DFT results

[PBEsol] Sn3Ge5 (P-43m): volume = 27 Å³/atom
[optB88-vdW] Mo1 Se1 Te1 (P-3m1) (remark: doubtful: it includes the strain energy of another functional's geometry): energy of formation = -0.4 eV/atom
[PBEsol] Ru1 S1 Sb1 (P21/c), +0.75% uniaxial strain along [010]: lattice constant a = 6.164 Å, lattice constant b = 6.154 Å, lattice constant c = 6.172 Å, density = 7.782 g/cm³, mean distance to the nearest neighbour = 2.405 Å, shortest distance from Ru to its first shell of neighbours = 2.311 Å; vs measured: unstrained Ru1 S1 Sb1 (arsenopyrite type, P21/c): density = 7.76 g/cm³ (298 K, X-ray density)
[MACE-MPA-0 (machine-learned potential)] Pd1 Pt3 (R-3m): volume = 16 Å³/atom
[HSE06] Ba3 O9 Ti2 Zr1 (Pmm2), at 1.5 GPa: calculated smallest direct gap = 3.976 eV
[SCAN] Au1 Ni1 Pd1 Zn1 (F-43m): calculated band gap = 0.0 eV
[PBEsol] Bi1 Fe1 O3 (R3c), +0.5% biaxial strain in the (0001) plane (remark: not the ground state): lattice constant a = 5.487 Å, lattice constant c = 13.31 Å, density = 8.980 g/cm³, mean distance to the nearest neighbour = 2.034 Å, shortest distance from Bi to its first shell of neighbours = 2.372 Å, longest distance from Bi to its first shell of neighbours = 2.439 Å; vs measured: unstrained Bi1 Fe1 O3 (rhombohedral R3c): a = 5.58, c = 13.874 Å (powder, XRD Rietveld); unstrained Bi1 Fe1 O3 (perovskite, R3c): density = 8.331 g/cm³ (from unit-cell volume)
[PBE] hcp Zr, -0.5% uniaxial strain along [0001]: lowest optical phonon at the zone centre (negative if imaginary) = 77.12 cm⁻¹
[PBE] C2 Mo1 Se2 Te1 (P2/m): volume = 22 Å³/atom
[r2SCAN] L12 ZrIr3 (Pm-3m), +1% biaxial strain in the (001) plane: density of states within about 0.2 eV of the Fermi level = 0.646 states/eV per atom, mean Fermi velocity = 5.277 10⁵ m/s, energy relative to the unstrained cell = 4.252 meV/atom, mean in-plane stress, positive in tension = 4.267 GPa
[PBE] Hf3 O8 Zr1 (Amm2), -1.6% uniaxial strain along [010]: hole mass (harmonic mean over directions) = 1.166 m_e
[GW (G0W0 from PBE)] Ba1 O6 Pb1 Sn2 (Amm2), +1% biaxial strain in the (001) plane: calculated band gap = 2.1 eV
[LDA] δ′-NbN: volume = 11 Å³/atom; vs measured: volume = 10.55 Å³/atom (diffraction)
[PBE] I1 Li3 S1 (R3): elastic constant C13 = 16.36 GPa, elastic constant C33 = 46.09 GPa, elastic constant C44 = 15.39 GPa, Poisson's ratio (Hill average) = 0.246, longitudinal speed of sound in a polycrystal = 4.076 km/s, transverse speed of sound in a polycrystal = 2.366 km/s
[LDA] As2 B4 P1 Sb1 (P-42m): volume = 14 Å³/atom
[r2SCAN] Bi1 Fe7 O12 (Cm): net moment = 0.2 μB/atom